DFT results

Crystal, Symmetry, System, Method, Remark, Calculated electronic band gap [eV], experimental value
NaLiSe, "F-43m, No. 216", -, DFT-LDA, -, 2.39, -
MoPt2-type VPt2, -, "(010) slab, 9.6 Å film", GGA-PBEsol, -, 0.00, -
LiCuH2, I-42d, "(110) surface, 6.0 Å film", GLLB-SC, -, 3.61, -
InPbTe2, "R-3m, No. 166", "(11-20) slab, 4.5 Å film", GGA-PBE, -, 0.00, -
Ba2H3NSe6, "P-62m, No. 189", -, r2SCAN meta-GGA, -, 0.38, -
InGaSe2, "Pm, No. 6", "freestanding sheet, 2 layers", PBE+D3(BJ), -, 1.20, -
SiS2O6, P21/c, -, HSE06@PBE, -, 7.11, -
SrBiO2I, Cmcm, "(100) surface, 5.9 Å film", GGA-PBE, -, 2.51, -
Ag6NbVO8, "C2, No. 5", -, GGA-PBE, -, 0.95, -
B1 ZrC, -, -, RPBE, -, 0.00, -
Cs2CdF4, I4/mmm, "(001) surface, 22.3 Å film", HSE06 hybrid DFT, -, 5.86, -
CsLiH2O2, "Pm, No. 6", -, HSE06@PBE, -, 4.73, -
WMoSe3Te, "Pmn21, No. 31", -, optB88-vdW, -, 0.73, -
ScAlN2, "Pna21, No. 33", "(010) slab, 10.3 Å film", HSE06 hybrid DFT, -, 3.63, -
In2SeS, "P-3m1, No. 164", "freestanding sheet, 2 layers", r2SCAN+D4, -, 1.66, -
RbGaF4, -, "(100) film, about 7 Å thick (on the ordered crystal's own axes), with H for the outermost F", HSE06@PBE, -, 7.70, -
InGaO2, R3m, "sheet, 1 layer", PBE+D3(BJ), -, 0.84, -
α-quartz GeO2, -, "(0001) slab, 9.6 Å film", HSE06@PBE, -, 5.28, "bulk GeO2 (hexagonal, quartz type, P3121): band gap 6.6 eV"
hexagonal NiSb, -, "(10-10) slab, 6.9 Å film", GGA-PBE, -, 0.00, -
ε-FeSi, -, "(001) slab, 6.7 Å film", GGA-PBEsol, doubtful, 0.00, bulk FeSi (P213): band gap 0.06 eV (electrical transport)
TiSiO4, "Imm2, No. 44", "(110) slab, 4.9 Å film", HSE06 hybrid DFT, -, 1.71, -
YNbO4, "P2/c, No. 13", -, GGA-PBEsol, -, 3.38, YNbO4 (C2/c): optical gap 4.3 eV (luminescence excitation spectrum)
Cs3BrI2, "Cmmm, No. 65", "(100) slab, 12.6 Å film", PBE0@PBE, -, 5.05, -
rutile TiO2, P42/mnm, -, r2SCAN meta-GGA, -, 2.25, band gap 3.0 eV (rutile)
defect stannite ZnIn2Se4, "I-42m, No. 121", -, HSE06@PBE, -, 1.68, "ZnIn2Se4 (I-42m): band gap 2.0 eV (film, 295 K, optical absorption)"
aragonite-type SrCO3, -, "(001) slab, 4.2 Å film", LAK, -, 4.38, -
Al5As3Sb2, "C2, No. 5", -, GW (G₀W₀@PBE), -, 1.77, -
MgZn2O3, "Ama2, No. 40", -, HSE06@PBE, -, 3.22, "MgZn2O3 (alloy, P63mc): band gap 3.99 eV (film, optical transmission)"
CsCl-type ScRu, -, "(110) slab, 4.5 Å film", r2SCAN meta-GGA, -, 0.00, -
SbGaSe2Te, "C2/m, No. 12", "freestanding sheet, 1 layer", vdW-DF-C09, "doubtful: the cells may differ in a second way, such as a distortion that only some of them made, so their differences needn't come from the stated change", 0.00, -
GeSiO4, "I41md, No. 109", "(110) slab, 8.6 Å film", SCAN, -, 3.60, -
wurtzite MgTe, -, "(11-20) slab, 6.9 Å film", HSE06 hybrid DFT, -, 3.48, "bulk MgTe (β, wurtzite, P63mc): band gap 3.49 eV (direct)"